When Sn2C3 (space group I-4m2) is calculated with GGA-PBEsol, the density of states within about 0.2 eV of the Fermi level is 0.076 states/eV per atom.

When hafnium diantimonide (space group I4/mcm) is calculated with vdW-DF-C09, the volume is 23.7 Å³/atom. Experiment gives HfSb2 (Pnnm) a volume of 24.00 Å³/atom (diffraction).

When CaLa2TiO6 (space group C2/m) is calculated with GGA-PBEsol (remark: without LO-TO splitting), the highest zone-center phonon frequency is 686 cm-1.

We ran MS-B86bl on Pt2B (space group Fm-3m) and found that its computed band gap is 0.00 eV.

We ran GGA-PBEsol on Zn2Pb2SnS5 (space group R3m) and found that its density is 6.455 g/cm³, its mean distance to the nearest neighbour is 2.662 Å, its lattice constant a is 3.875 Å, its lattice constant c is 48.92 Å and its mean distance from the Zn site to its 6 nearest neighbours is 2.600 Å.

We ran r²SCAN on CdBe3STe3 (space group R3m) and found that its hole mass (harmonic mean over directions) is 0.364 m_e.

We ran r²SCAN on aluminium antimonate (space group P21/c) (at the lattice parameters of ScSbO4) and found that its static dielectric constant is 21.3. When unstrained AlSbO4 (P42/mnm) is measured, the static permittivity is 6.3 (ceramic, at 4 GHz).

We ran mTASK on Ba4SbICl4 (space group Cm) and found that its computed band gap is 3.25 eV.

When Ru5TiSi4 (space group P4/mmm) is calculated with SevenNet-l3i5 (machine-learned potential), the bulk modulus is 251 GPa.

We ran optB88-vdW on HfSn2S6 (space group R-3) (P = 2 GPa) and found that its volume is 22.1 Å³/atom.

We ran GLLB-SC on Zn3NCl2I (space group Pm) and found that its computed band gap is 2.41 eV.

When Li3UO4 (space group I4/mmm) is calculated with HSE, the computed band gap is 3.44 eV.